Simulation summary

Crystal	Symmetry	Theory	Remark	Result	experiment
MgCdHg2Se4	Pmm2, no. 25	GLLB-SC	-	electron effective mass 0.07 m_e	-
Zr3Sn	P63/mmc	DFT (PBEsol)	doubtful: two programs disagree under PBEsol	extinction coefficient at 589 nm 3.235	-
CdZn2Sb2	P-3m1, no. 164	DFT-LDA	-	calculated band gap 0.00 eV	-
RhAl2	Fm-3m, no. 225	TASK	-	calculated band gap 0.00 eV	-
δ-AuSn	P63/mmc	MS0	-	volume 22.1 Å³/atom	volume 22.35 Å³/atom (diffraction)
Al2Te3	I41md	r2SCAN meta-GGA	-	volume 35.9 Å³/atom	-
Ca2Pt2Cd	Immm, no. 71	DFT (PBEsol)	-	volume 21.8 Å³/atom	-
HfTiIr	Imma, no. 74	r2SCAN meta-GGA	-	volume 17.2 Å³/atom	-
HfZrAg2Sn4	P4mm, no. 99	DFT (PBEsol)	-	density of states within about 0.4 eV of the Fermi level 0.423 states/eV per atom	-
CsBiTe2	R3m, no. 160	RPA@r2SCAN	-	formation energy -0.70 eV/atom	-
Li3AgH4S4	P2, no. 3	DFT (PBEsol)	-	volume 15.6 Å³/atom	-
RuBi	Pnma, no. 62	BLYP	-	density of states within about 0.4 eV of the Fermi level 0.929 states/eV per atom	-